Calculated properties

We ran PBE on LiRuGa2 (Fm-3m) and found that its net magnetic moment μ is 0.00 μB per atom.
When Na3Ni4F18 (R3) is calculated with r²SCAN+U, the enthalpy of formation is -1.96 eV/atom.
When SrCoGe2O6 (R3, #146) is calculated with r²SCAN+U, the enthalpy of formation is -2.12 eV/atom.
We ran r²SCAN+rVV10 on KCu2F6 (Ima2, #46) and found that its site magnetic moment (max.) is 0.98 Bohr magnetons, its net magnetization is 0.00 T, its spin polarization ratio at the Fermi energy (absolute value) is 4 % and its ferromagnetic stabilization energy relative to the lowest competing magnetic order is -50.5 meV per magnetic atom.
When Fr5Pb2F9 (R32, #155) is calculated with r2SCAN, the density is 6.44 g cm⁻³ and the energy above the lowest-energy combination of other phases is 22 meV/atom.
We ran r²SCAN+U on Rb2NaCrCl6 (Fm-3m, #225) and found that its enthalpy of formation is -1.93 eV/atom.
When CsU2Bi2 (Cmcm, #63) is calculated with PBE, the enthalpy of formation is 0.02 eV/atom.
We ran HSE06 on MgAu2F8 (P-1, #2) and found that its calculated smallest direct gap is 3.40 eV.
We ran PBEsol+DMFT at 600 K with a fixed double counting on Ti2Fe3Si (P63/mmc, #194) (double counting: fixed, kelvin: 600) and found that its percentage of magnetic-ion-derived states at the poorer edge of the DMFT gap E_g, reported as 0 if E_g is zero or set by a wide band is 0.0 %.
We ran r2SCAN on LiCa2Tl (Fm-3m) and found that its density is 4.26 g cm⁻³, its energy above the lowest-energy combination of other phases is -18 meV/atom, its cohesive energy (E_coh) is 2.32 eV/atom and its DOS at the Fermi level is 0.50 per eV per atom.
In experiments on CuFe2O4 (spinel), the density is 5.35 g/cm³ (X-ray density). When tetragonal CuFe2O4 (I41/amd) is calculated with r2SCAN, the density is 5.40 g cm⁻³, the energy above the lowest-energy combination of other phases is 113 meV/atom, the cohesive energy (E_coh) is 4.82 eV/atom and the DOS at the Fermi level is 0.18 per eV per atom.
We ran r2SCAN on Pa3BiN (Pm-3m, #221) and found that its net magnetic moment μ is 0.00 μB per atom.
When Rb2FeO3 (C2/m) is calculated with r²SCAN+U, the density is 3.94 g cm⁻³ and the energy above the lowest-energy combination of other phases is 48 meV/atom.
When Sr2Nb5O10 (Amm2, #38) is calculated with r2SCAN, the enthalpy of formation is -2.88 eV/atom.
When ramsdellite manganese(IV) oxide is calculated with a study of an altermagnet's splitting in HSE06 (with r²SCAN+U's k-mesh correction) (remark: from a coarse k-mesh), the HSE06-calculated average altermagnetic (AM) splitting of opposite-spin bands is 0.038 eV.
We ran r²SCAN+rVV10 on perovskite CaZrS3 (Pnma) and found that its calculated energy band gap is 1.53 eV.
When Cs2CuSbBr6 (Amm2, #38) is calculated with HSEsol, the calculated energy band gap is 2.79 eV.
We ran r2SCAN on wurtzite-stannite CZGeS and found that its enthalpy of formation is -0.56 eV/atom.
In experiments on GaV4S8 (cubic lacunar spinel, F-43m), the band gap is 0.26 eV (single crystal, 300 K, infrared reflectivity). We ran PBEsol+DMFT at 600 K with a fixed double counting, paramagnetic on GaV4S8 (F-43m) (double counting: fixed, kelvin: 600) and found that its DMFT bandgap E_g in the PM phase is 0.0 eV, its mass enhancement m*/m from DFT+DMFT is 2.1, its Sommerfeld parameter γ per f.u. in dynamical mean-field theory (DMFT) is 49.5 mJ/(mol K²), its maximum persistent local moment μ_loc (one Cartesian component, paramagnetic DMFT) is 0.8 Bohr magnetons and its largest DMFT instantaneous on-site magnetic moment (z component) is 1.97 Bohr magnetons.
When PtAu7In2 (Pm) is calculated with r2SCAN, the net magnetic moment μ is 0.00 μB per atom.
When Ba3PdBr4 (I4/mcm, #140) is calculated with r²SCAN+rVV10, the density is 5.42 g cm⁻³, the energy above the lowest-energy combination of other phases is 105 meV/atom and the cohesive energy (E_coh) is 4.09 eV/atom.
When copper(II) orthophosphate (Cu3(PO4)2) (P-1, #2) is calculated with r2SCAN, the cathodic limit vs. Li is 3.29 V and the Q_red (first step, Li uptake) is 423 mAh/g.
When Li2SrTiO4 (I4mm, #107) is calculated with r²SCANh, the enthalpy of formation is -2.82 eV/atom.
We ran r2SCAN on NaSrSb (F-43m, #216) and found that its density is 3.47 g cm⁻³, its energy above the lowest-energy combination of other phases is 52 meV/atom and its cohesive energy (E_coh) is 2.78 eV/atom.
We ran PBE on Li9CuO2(O2)4 (C2/m) and found that its density is 2.78 g cm⁻³, its energy above the lowest-energy combination of other phases is 43 meV/atom, its cohesive energy (E_coh) is 3.78 eV/atom and its DOS at the Fermi level is 0.21 per eV per atom.
When Li2Au2Si (Fdd2, #43) is calculated with r2SCAN, the enthalpy of formation is -0.37 eV/atom.
When nickel orthogermanate (Ni2GeO4) (Fd-3m, #227) is calculated with r2SCAN, the density is 6.07 g cm⁻³ and the cohesive energy (E_coh) is 5.01 eV/atom.
We ran HSE06 on KCrSe2 (R3m, #160) and found that its calculated smallest direct gap is 2.13 eV.
We ran r2SCAN on Y3Pt2Ge5 (Cmcm) and found that its density is 8.33 g cm⁻³, its energy above the lowest-energy combination of other phases is 47 meV/atom, its cohesive energy (E_coh) is 5.22 eV/atom and its DOS at the Fermi level is 0.27 per eV per atom.
When MgPtO3 (R-3, #148) is calculated with PBEsol, quasi-harmonic to first order, the mean linear thermal expansivity at room temperature calculated with the PBEsol functional is 6.6 ×10⁻⁶ K⁻¹, the linear thermal expansivity α averaged from 300 K to 1000 K using the PBEsol functional is 8.3 ×10⁻⁶ K⁻¹, the thermodynamic Gruneisen parameter γ_th from PBEsol at room temperature is 1.13, the PBEsol linear CTE along a at room temperature is 6.1 ×10⁻⁶ K⁻¹, the PBEsol linear thermal expansion coefficient along the b axis at room temperature is 6.1 ×10⁻⁶ K⁻¹ and the PBEsol thermal expansion coefficient of lattice parameter c at room temperature is 7.5 ×10⁻⁶ K⁻¹.
We ran r2SCAN on CrAl2 (I4/mmm, #139) and found that its shear modulus μ is 90 GPa and its elastic modulus (E) is 218 GPa.
We ran r²SCAN+U on Rb3CrF7 (P4/mbm) and found that its density is 3.87 g cm⁻³ and its energy above the lowest-energy combination of other phases is 2 meV/atom.